First-principles data

[r2SCAN meta-GGA] CrSeBr (space group No. 59): calculated energy band gap = 0.54 eV
[r2SCAN meta-GGA] YbRhH3 (space group No. 221): calculated energy band gap = 0.00 eV
[HSE06 hybrid DFT] HgAl2Te4 (space group I-4): calculated energy band gap = 1.96 eV
[HSE06 hybrid DFT] CsGeF3 (space group R3m): calculated energy band gap = 5.03 eV
[HSE06 hybrid DFT] KSbS2 (space group C2/c): calculated energy band gap = 2.34 eV; vs experimental value: band gap 1.67 eV (polycrystal, 300 K, database entry flagged as not calculated)
[r2SCAN meta-GGA] Pa2C2O (space group P-3m1): calculated energy band gap = 0.39 eV
[HSE06 hybrid DFT] Cu4SBr2 (space group No. 4): calculated energy band gap = 2.07 eV
[r²SCAN+rVV10] PbBrF (space group No. 62): calculated energy band gap = 3.72 eV
[HSE06 hybrid DFT] SnS2 (space group No. 194): calculated energy band gap = 2.25 eV; vs experimental value: SnS2 (hexagonal, P-3m1): band gap 2.3 eV
[DFT (PBEsol)] La3HoO4Te2 (space group No. 38) (remark: 4f levels left out): calculated energy band gap = 1.87 eV
[HSE06 hybrid DFT] CsMgSb (space group No. 187): calculated energy band gap = 1.42 eV
[DD-RSH-CAM with spin-orbit coupling] Ba2Ag2Te3 (space group No. 166): calculated energy band gap = 2.04 eV